Within r2SCAN meta-GGA, BeCdHgSe3 [P3m1, No. 156] is found to have a calculated band gap of 0.65 eV.
Within DFT (PBEsol), Zn6SeS2Te3 [P31m, No. 157] (-0.8% biaxial strain parallel to (0001)) is found to have a lowest optical phonon at the zone centre (negative if imaginary) of 46.74 cm⁻¹.
Within DFT (PBE), SnSiGe [Cm, No. 8] (+0.8% biaxial strain parallel to (100)) is found to have a lowest optical phonon at the zone centre (negative if imaginary) of 60.64 cm⁻¹.
Within WC, Ge6O [P-31c, No. 163] (remark: doubtful: it includes the strain energy of another functional's geometry) is found to have a formation energy of 0.05 eV per atom.
SrSc2TiO6 [R3, No. 146] was studied in RPBE (remark: doubtful), where its electron effective mass equals 7.00 electron masses.
Within PBE+D3(BJ), ordered In0.75Ga0.25S [Pm, No. 6] is found to have a volume of 24.9 Å³ per atom.
Ge3Si3N8 [R3] was studied in HSE06@PBE, where its calculated band gap equals 4.33 eV.
hcp aluminum was studied in SevenNet-l3i5 (machine-learned potential), where its volume equals 16.5 Å³ per atom. As measured, Al (Fm-3m) has a volume of 16.41 Å³/atom (diffraction).